Simulation summary

| Crystal | Space group | System | Theory | Remark | Result | lab value |
|---|---|---|---|---|---|---|
| Ti2O(PO4)2·2H2O | P-1, triclinic | - | r²SCAN | - | modulus of rigidity (G) 28 GPa; E 72 GPa | - |
| ZrRhSb | F-43m | - | r²SCAN | - | structural energy difference, PbFCl prototype minus this structure 267 meV atom⁻¹ | - |
| SrCaFe4O7 | Cc, monoclinic | - | r²SCAN+U | - | maximum magnetic moment on an individual atom 3.71 μB; magnetization 0.00 T; magnetic energy difference ΔE = E_other − EFM (lowest-energy other order) -109 meV per magnetic atom | - |
| Nb5Si3 | P63/mcm, hexagonal | - | the RPA on the volume (on r²SCAN's orbitals) | - | RPA equilibrium volume 16.19 Å3/atom | Nb5Si3 (I4/mcm): volume 15.91 Å³/atom (diffraction) |
| Ni7Pd3 | C2/m, monoclinic | - | r²SCAN | - | maximum magnetic moment on an individual atom 0.93 μB; magnetization 0.65 T; spin polarization ratio at the Fermi energy (absolute value) 78 %; magnetic energy difference ΔE = E_other − EFM (lowest-energy other order) 44 meV per magnetic atom | - |
| Mn2Fe3 | C2/c | - | r²SCAN | - | net magnetic moment μ 3.17 μB/atom | - |
| ThIrBi | F-43m, cubic | - | r²SCAN | - | enthalpy of formation -0.86 eV per atom | - |
| Ca2Mg2As2O | I4/mmm, tetragonal | - | diffusion Monte Carlo on cohesion (with LDA's fixed nodes) | - | E_coh (DMC) 3.87 eV per atom | - |
| Mg3Ga2Se6 | R3 | - | r²SCAN+rVV10 | - | crystallographic density Dx 3.98 g/cm3; formation energy ΔEcp relative to the most competing phases 55 meV atom⁻¹; cohesive energy of the solid 3.59 eV per atom | - |
| zircon-type ScAsO4 | I41/amd | (310) surface | r²SCAN | - | surface energy per unit area 0.86 J m-2 | - |
| Li2TiTeO6 | Pnn2, orthorhombic | (100) surface | r²SCAN | - | surface energy per unit area 1.03 J m-2 | - |
| NiB | Cmcm, orthorhombic | (010) surface, ISPIN = 1 | r²SCAN | - | vacuum work function 5.07 eV | - |
| B4COCl6 | R3m, rhombohedral | - | HSE | - | calculated band gap 5.29 eV | - |
| cubic K2TeBr6 | Fm-3m | - | diffusion Monte Carlo on cohesion (with LDA's fixed nodes, against r²SCAN+rVV10) | - | DMC correction to the cohesive energy -0.11 eV per atom | - |
| Li2MnSi2O6 | Fdd2, orthorhombic | - | r²SCAN+U | - | volume per atom 11.5 Å3/atom | - |
| Ca2NbO4 | Pbca, orthorhombic | - | r²SCANh | - | calculated smallest direct band-gap energy Eg,dir 1.30 eV; crystallographic density Dx 4.20 g/cm3; formation energy ΔEcp relative to the most competing phases 91 meV atom⁻¹ | - |
| HoVB4 | Pbam | - | r²SCAN | - | volume per atom 9.9 Å3/atom | - |
| SrSi7P10 | P1, triclinic | - | r²SCAN | - | volume per atom 20.3 Å3/atom | - |
| MgSiAsP | Cc, monoclinic | - | r²SCAN+rVV10 | - | compression modulus 73 GPa | - |
| SrV3O7 | Pmmn, orthorhombic | - | r²SCAN+U | - | net magnetic moment μ 0.00 μB/atom | - |
| SrZn2P2 | P-3m1, trigonal | - | r²SCAN | - | compression modulus 70 GPa | - |
| CdZnTeSe | R3m, rhombohedral | (11-20) surface | r²SCAN+rVV10 | - | surface energy per unit area 0.45 J m-2 | - |
| Heusler Co2TiAl | - | - | the RPA on formation and cohesion (on r²SCAN's orbitals) | from ferromagnetic hcp Co and hcp Ti | formation energy E_f at the RPA level -0.478 eV per atom | formation enthalpy -220 kJ/mol, or -0.57 eV/atom (powder, 298 K, high-temperature direct synthesis calorimetry) |
| Cs3AlTe3 | P21/c | - | r²SCAN+rVV10 | - | crystallographic density Dx 4.33 g/cm3; formation energy ΔEcp relative to the most competing phases -68 meV atom⁻¹; cohesive energy of the solid 3.12 eV per atom | - |